Crystal, Symmetry, System, measured, Method, Result
RbSnF3, P31c, -, -, r2SCAN meta-GGA, density 3.52 g cm⁻³; energy above the lowest-energy combination of other phases 84 meV/atom; atomization energy per atom 3.95 eV per atom
1T-PtS2, "P-3m1, no. 164", -, -, HSE06 hybrid DFT, calculated minimum vertical gap between the valence and conduction bands 1.62 eV
Cs4K12Ba, "P-6m2, no. 187", -, -, r2SCAN meta-GGA, atomic volume 89 Å³ per atom
FeCoB, "Fmmm, no. 69", -, -, r2SCAN meta-GGA, enthalpy of formation -0.2 eV per atom
Li5Zn2Ge2, "P-3m1, no. 164", without spin polarization, -, r2SCAN meta-GGA, enthalpy of formation -0.4 eV per atom
Li2CoBr4, "Cmmm, no. 65", -, -, r²SCAN+U, degree of spin polarisation of a current flowing in the best direction 0.0 %; largest altermagnetic splitting between spin-up and spin-down bands 0.00 eV; average altermagnetic (AM) splitting of opposite-spin bands 0.000 eV
CuTe2Br, "P2_1/c, no. 14", -, "optical gap 1.2 eV (single crystal, 298 K, spectral reflectance)", HSE06 hybrid DFT, calculated band gap 1.3 eV
Cu3ICl2, I-4m2, -, -, r²SCAN+rVV10, density 5.04 g cm⁻³; energy above the lowest-energy combination of other phases 39 meV/atom; atomization energy per atom 3.17 eV per atom
K4Ba3V4O15, R-3m, -, -, r²SCAN+U, enthalpy of formation -2.6 eV per atom
chalcopyrite CuGaSe2, "I-42d, no. 122", -, -, HSE06 hybrid DFT, magnetization M 0.0 Bohr magnetons per atom
3R-CuGaO2, -, -, -, r²SCANh, magnetization M 0.0 Bohr magnetons per atom
TlLaF4, I41/amd, -, -, r²SCAN+rVV10, atomic volume 18 Å³ per atom
Hf2NiOs, "Fm-3m, no. 225", -, -, r2SCAN meta-GGA, atomic volume 17 Å³ per atom
VWC2, "R-3m, no. 166", -, -, r2SCAN meta-GGA, magnetization M 0.0 Bohr magnetons per atom
La3Al2I2, C2/m, -, volume 32.04 Å³/atom (diffraction), DFT (PBE), atomic volume 33 Å³ per atom
LaEuZr2N4, R-3m, -, -, r2SCAN meta-GGA, calculated band gap 0.0 eV
KCuF4, "I4/mcm, no. 140", -, -, r2SCAN meta-GGA, density 3.23 g cm⁻³; atomization energy per atom 3.53 eV per atom
Tl2HgSe4, "I-4, no. 82", -, -, HSE06 hybrid DFT, calculated minimum vertical gap between the valence and conduction bands 0.57 eV; calculated band gap with SOC 0.43 eV
ScHf2NbCu2, "P4/mmm, no. 123", -, -, r2SCAN meta-GGA, enthalpy of formation -0.1 eV per atom
PbCd2O4, "Pbam, no. 55", -, -, r2SCAN meta-GGA, elastic shear modulus 43 GPa; elastic modulus 116 GPa
Ta3Cr3SiP2, P-62m, -, -, r2SCAN meta-GGA, elastic shear modulus 141 GPa; elastic modulus 357 GPa
PrAs, P4/mmm, -, "PrAs (NaCl type, Fm-3m): density 6.606 g/cm³", r²SCAN+rVV10, density 7.26 g cm⁻³; energy above the lowest-energy combination of other phases 481 meV/atom; total DOS at the Fermi energy 0.28 per eV per atom
Sr3FeAlO7, "I4mm, no. 107", -, -, r2SCAN meta-GGA, atomic volume 12 Å³ per atom
alpha-CoI2, -, -, formation enthalpy -86 kJ/mol (298 K), r²SCAN+U, enthalpy of formation -0.3 eV per atom
TlCa2TaO6, "P2_1/c, no. 14", -, -, r²SCAN+rVV10, density 7.26 g cm⁻³; energy above the lowest-energy combination of other phases 14 meV/atom; atomization energy per atom 5.97 eV per atom
Na2B2S5, "C2/c, no. 15", -, -, DFT (PBE), calculated minimum vertical gap between the valence and conduction bands 2.32 eV
Cu4VSCl6, F-43m, -, -, r²SCAN+U, compression modulus 48 GPa
Cs2PoCl6, "Fm-3m, no. 225", -, density 3.82 g/cm³ (face-centered cubic), r²SCAN+rVV10, density 4.00 g cm⁻³
ZnW2O4, Fd-3m, -, -, r²SCAN+U, calculated minimum vertical gap between the valence and conduction bands 1.41 eV
KAg3Se2, "C2/m, no. 12", -, -, r²SCAN+rVV10, enthalpy of formation -0.5 eV per atom
VRe2O9, "Cmc2_1, no. 36", -, -, r²SCAN+U+rVV10, calculated minimum vertical gap between the valence and conduction bands 2.09 eV
ScWCo2B2, "Pmn2_1, no. 31", -, -, r2SCAN meta-GGA, compression modulus 248 GPa